crystal; symmetry; system; functional; volume [Å³/atom]; experimental value
tantalum molybdenum nitride (TaMoN); P4/nmm; -; PBEsol; 12.1; volume = 12.34 Å³/atom (diffraction)
MoRuGe; P-6m2; -; PBEsol; 14.3; -
MnTe; Cmc21; +2.4% uniaxial strain along [100]; optB88-vdW+U; 33.3; unstrained MnTe (P63/mmc): volume = 25.08 Å³/atom (diffraction)
intermetallic Co4Zn; I4/m; at a pressure of 12 GPa; PET-OMat-S (machine-learned potential); 10.6; -
cubic dicalcium germanide; -; (001) biaxial strain, ε = -1.5%; PET-OMat-S (machine-learned potential); 30.5; unstrained Ca2Ge (P63mc): volume = 31.39 Å³/atom (diffraction)
intermetallic PtNi7; Fm-3m; -; EAM (force field); 11.1; -
ordered Hf0.5Zr0.25Ti0.25O2; Imm2; -; r2SCAN; 12.0; -
ordered Al0.5Ga0.5Sb0.25As0.75; Pmm2; (001) biaxial strain, ε = -0.75%; PBEsol; 24.0; -
ordered Hf0.5Zr0.5PtGa2; Amm2; -; MS0; 16.4; -
Rb2KTeH; P4/mmm; -; r2SCAN+rVV10; 32.9; -
Li4SrP2; R-3m; -; BEEF-vdW; 17.7; -
silver yttrium telluride (AgYTe2); R3m; -; HSE06; 37.5; -